Simulation summary

Within PBE0, Sr2ZrTiO6 in P4/mmm, no. 123 (under an applied pressure of 10 GPa) is found to have a calculated energy gap of 4.69 eV.
Within HSE06@PBE, WGeO4 in Pnna (+0.5% biaxial strain in the (010) plane) is found to have a calculated energy gap of 2.43 eV.
Within GGA-PBE, Zn2SnGeO6 in C2/m, no. 12 is found to have a calculated energy gap of 1.54 eV.
Within AM05, Y4MgZnTe8 in F-43m, no. 216 (under an applied pressure of 0.5 GPa) is found to have a calculated energy gap of 0.00 eV.
Sr2HfMnO6 in P4/mmm, no. 123 (under an applied pressure of 20 GPa) was studied in GGA-PBEsol (remark: not the ground state), where its calculated energy gap equals 0.00 eV.
Cd3ZnO4 in C2/m, no. 12 was studied in PBE0, where its calculated energy gap equals 1.69 eV. As measured, Cd3ZnO4 (alloy, Fm-3m) has an optical gap of 2.8 eV.
Within r2SCAN+D3(BJ), In2Al2SbPAs2 in P1, no. 1 is found to have a calculated energy gap of 0.59 eV.
Within PBE+rVV10L, Heusler LiPd2Ge in Fm-3m is found to have a calculated energy gap of 0.00 eV. Measurements on it find a band gap of 0 eV (a metal, no gap).
B6N5Sb in R32, no. 155 was studied in PBE0@PBE, where its calculated energy gap equals 2.12 eV.
BiAlO3 in R3c (on the lattice of BiFeO3) was studied in HSE, where its calculated energy gap equals 4.17 eV.
Nb2MoRu9 in P4/mmm, no. 123 (under an applied pressure of 2 GPa) was studied in WC, where its calculated energy gap equals 0.00 eV.
K2AuBi in F-43m, no. 216 (using the Hg2AuBi cell parameters) was studied in revPBE, where its calculated energy gap equals 0.00 eV.
A 2D form of ScBCO was studied in HSE, where its calculated energy gap equals 1.21 eV.
Within GGA-PBE, orthorhombic LaInO3 in Pnma, no. 62 is found to have a calculated energy gap of 2.72 eV.
Within SCAN, SnSi3 in Pmma, no. 51 (using the GeSi3 cell parameters) is found to have a calculated energy gap of 0.00 eV.
Within PBE0@PBE, Y5Al3O12 in P-1 (on the lattice of Al3In5O12) is found to have a calculated energy gap of 8.03 eV.
Within GW (G0W0 from LDA), NaCl-type RbCl is found to have a calculated energy gap of 7.71 eV. Experiment gives it a band gap of 8.3 eV.
PbSnSeTe in P3m1, no. 156 was studied in PBEsol0, where its calculated energy gap equals 1.02 eV.
Within HSE, Mg2CaHgO4 in R3m, no. 160 (under an applied pressure of 5 GPa) is found to have a calculated energy gap of 2.61 eV.
Within GGA-PBEsol, InGa4AlAs6 in Cm is found to have a calculated energy gap of 0.37 eV.
Within r²SCAN, Ca2TiSiO6 in Fm-3m is found to have a calculated energy gap of 2.88 eV.
half-Heusler ScNiSb was studied in LDA, where its calculated energy gap equals 0.28 eV. In the lab, ScNiSb (F-43m) shows a band gap of 0.38 eV (Arrhenius fit of resistivity).
Within GGA-PBEsol, PbZn4S5 in I-4m2, no. 119 (using the CdZn4S5 cell parameters) is found to have a calculated energy gap of 1.11 eV.
Ga6N5P in Cm, no. 8 (uniaxially strained by +4.5% along [010]) was studied in LDA (remark: doubtful: so small a gap may close between the k-points), where its calculated energy gap equals 0.05 eV.
ZrPtS2Se2 in P3m1, no. 156 was studied in HSE, where its calculated energy gap equals 0.52 eV.
Within PBE0, CdMn3Se4 in P3m1, no. 156 is found to have a calculated energy gap of 2.28 eV.
TaPtS2Se2 in P-3m1, no. 164 ((0001)-plane biaxial strain: +0.5%) was studied in LDA, where its calculated energy gap equals 0.00 eV.
InGaY2N4 in P-42m, no. 111 (+1.5% biaxial strain parallel to (100), zero out-of-plane strain) was studied in PBE0@PBE, where its calculated energy gap equals 2.15 eV.
Ni3Pd in P63/mmc was studied in GGA-PBE, where its calculated energy gap equals 0.00 eV.
Within LDA (VWN), In2S3 in R-3m, no. 166 is found to have a calculated energy gap of 0.48 eV. As measured, In2S3 (β, I41/amd) has a band gap of 2.0 eV (direct).
Within GGA-PBEsol, RbW2O6 in Fm-3m, no. 225 (+3% biaxial strain parallel to (001), zero out-of-plane strain) is found to have a calculated energy gap of 0.00 eV.
SnO2 in P213 was studied in HSEsol, where its calculated energy gap equals 3.86 eV. Experiment gives SnO2 (tetragonal, P42/mnm) a band gap of 3.6 eV.